First-principles data

compound, space group, measured, functional, result
BeGeO₄Sr, "Cc, No. 9", -, HSE, "calculated smallest direct band-gap energy Eg,dir 5.92 eV; ρ_calc 4.36 g/cm³; energy above the convex hull of competing phases 13 meV per atom"
SrCl2, P63mc, SrCl2 (Fm-3m): band gap 7.5 eV (Cl K and L2), r2SCAN+rVV10, "calculated smallest direct band-gap energy Eg,dir 5.53 eV"
sodium silver yttrium chloride Na₂AgYCl₆, "R3̄, No. 148", -, HSE, "calculated smallest direct band-gap energy Eg,dir 5.46 eV"
AgZn2InTe4, I-42m, -, HSE, "calculated smallest direct band-gap energy Eg,dir 1.53 eV"
lutetium chloride LuCl₃, "P6₃/mmc, No. 194", -, HSE, "calculated smallest direct band-gap energy Eg,dir 5.88 eV"
La3W2N7, Fmm2, -, r2SCANh, "calculated smallest direct band-gap energy Eg,dir 2.16 eV; ρ_calc 8.79 g/cm³"
alpha-BiO₅PbV, -, -, HSE, "calculated smallest direct band-gap energy Eg,dir 4.06 eV"
scandium aluminum nitride ScAl₂N₃, "Cmc2₁, No. 36", -, HSE, "calculated smallest direct band-gap energy Eg,dir 4.20 eV; ρ_calc 3.40 g/cm³; energy above the convex hull of competing phases 119 meV per atom"
silver strontium tin sulfide Ag₂SrSnS₄, "I222, No. 23", -, HSE, "calculated smallest direct band-gap energy Eg,dir 1.99 eV; ρ_calc 4.70 g/cm³; energy above the convex hull of competing phases 1 meV per atom"
TiFeCoGa, F-43m, -, HSE, "calculated smallest direct band-gap energy Eg,dir 1.04 eV"
strontium gold tantalum oxide Sr₂AuTaO₆, "I4/m, No. 87", -, HSE, "calculated smallest direct band-gap energy Eg,dir 2.22 eV"
As₂O₂S, "Pmn2₁, No. 31", -, HSE, "calculated smallest direct band-gap energy Eg,dir 4.03 eV"
KAlH4, I41/a, "KAlH4 (phase not stated): density 1.28 g/cm³ (experimental density, tetragonal)", HSE, "calculated smallest direct band-gap energy Eg,dir 6.17 eV; ρ_calc 1.26 g/cm³; energy above the convex hull of competing phases -40 meV per atom"
zinc nickel oxide ZnNi₃O₄, "Pm3̄m, No. 221", -, HSE, "calculated smallest direct band-gap energy Eg,dir 3.70 eV"
cubic Cl₃CsSn, -, "band gap 2.83 eV (cubic perovskite, powder, 300 K, UV-visible diffuse reflectance)", HSE, "calculated smallest direct band-gap energy Eg,dir 1.14 eV"
Rb2PdI6, Fm-3m, -, HSEsol, "calculated smallest direct band-gap energy Eg,dir 0.53 eV; ρ_calc 4.98 g/cm³; energy above the convex hull of competing phases 19 meV per atom"
Br₆Cs₂CuSb, "Fm3̄m, No. 225", -, HSEsol, "calculated smallest direct band-gap energy Eg,dir 2.38 eV; ρ_calc 4.87 g/cm³; energy above the convex hull of competing phases 33 meV per atom"
Ag₃SbTe₃, "R3c, No. 161", -, HSE, "calculated smallest direct band-gap energy Eg,dir 1.42 eV"
GeHgRb₂Te₄, "I4̄2m, No. 121", -, HSE, "calculated smallest direct band-gap energy Eg,dir 1.33 eV"
zinc aluminum selenide ZnAl₂Se₄, "I4̄, No. 82", "band gap 3.52 eV (13 K, optical energy gap), density 4.3 g/cm³", r2SCANh, "calculated smallest direct band-gap energy Eg,dir 3.46 eV; ρ_calc 4.28 g/cm³; energy above the convex hull of competing phases -30 meV per atom"
RbHSO4·H2O, P1, -, HSE, "calculated smallest direct band-gap energy Eg,dir 7.33 eV"
strontium scandium tantalum oxide Sr₂ScTaO₆, "C2/m, No. 12", -, HSE, "calculated smallest direct band-gap energy Eg,dir 5.11 eV; ρ_calc 6.32 g/cm³; energy above the convex hull of competing phases -66 meV per atom"
NiRuF8, C2/m, -, r²SCAN, "calculated smallest direct band-gap energy Eg,dir 0.64 eV"
strontium cadmium selenide SrCdSe₂, "R3̄m, No. 166", -, r2SCANh, "calculated smallest direct band-gap energy Eg,dir 2.55 eV; ρ_calc 5.60 g/cm³; energy above the convex hull of competing phases 98 meV per atom"
ThCmO2(BO3), Cm, -, HSE, "calculated smallest direct band-gap energy Eg,dir 5.28 eV"
Bi₂O₂S, "Pnma, No. 62", -, HSE, "calculated smallest direct band-gap energy Eg,dir 1.95 eV"
gold chloride AuCl, "Cmme, No. 67", -, HSE, "calculated smallest direct band-gap energy Eg,dir 3.02 eV"
rubidium lanthanum cadmium telluride RbLaCdTe₃, "Cmcm, No. 63", -, HSE, "calculated smallest direct band-gap energy Eg,dir 2.40 eV"
LiBeAsO3, P-1, -, HSE, "calculated smallest direct band-gap energy Eg,dir 5.77 eV; ρ_calc 3.08 g/cm³; energy above the convex hull of competing phases 22 meV per atom"
Sr2NiTeO6, I4/m, "Sr2NiTeO6 (C2/m): optical gap 3.71 eV (from a Tauc plot for direct transitions, at 298 K, by diffuse reflectance, on a powder)", r2SCAN+U, "calculated smallest direct band-gap energy Eg,dir 2.96 eV"
sodium beryllium tin sulfide Na₂BeSnS₄, "I4̄, No. 82", -, HSE, "calculated smallest direct band-gap energy Eg,dir 3.43 eV"
Mg2V2O5(OH)3, P1, -, HSE, "calculated smallest direct band-gap energy Eg,dir 2.77 eV"